DFT results

LaO6Sn2Ta [C2/m] by DFT (PBEsol) → E_f -2.4 eV per atom
InNbO4 [Cmmm], lattice parameters set to BiNbO4 values by DFT (PBEsol) → harmonic average of the effective mass of holes over crystal directions 2.305 m0
O6Pb2SnTa [P4/mmm] by SevenNet-l3i5 (machine-learned potential) → C44 50.88 GPa, ν (Hill average) 0.253, polycrystalline longitudinal sound velocity 4.287 km s⁻¹, S-wave velocity of the polycrystalline material 2.466 km s⁻¹, Debye temperature derived from elastic moduli 336.1 K
Al2LaP [P6222] by MACE-MPA-0 (machine-learned potential) → softest optical mode frequency at q = 0 (negative if unstable) -85.26 1/cm
zinc-blende CdS [F-43m], -1.5% biaxial strain parallel to (001) by PET-OMat-S (machine-learned potential) → E_strain 1.953 meV per atom, average in-plane normal stress (+ tensile, − compressive) -0.786 GPa
BiFe2LaO6 [R3], biaxially strained by +2% in the (0001) plane, cell otherwise fixed by DFT-LDA → net magnetic moment μ 0.0 μB/atom
SSeW [R3m], pressurized to 1 GPa by PBE+D3(BJ) (remark: without LO-TO splitting) → highest Γ-point phonon frequency 417 1/cm [measured: SSeW (Janus 2H-type monolayer, P3m1): highest zone-centre phonon = 423 cm⁻¹ (monolayer, 10 K, Raman)]
ordered Si0.5Ge0.5 [P3m1] by r2SCAN meta-GGA → computed minimum direct band gap 1.130 eV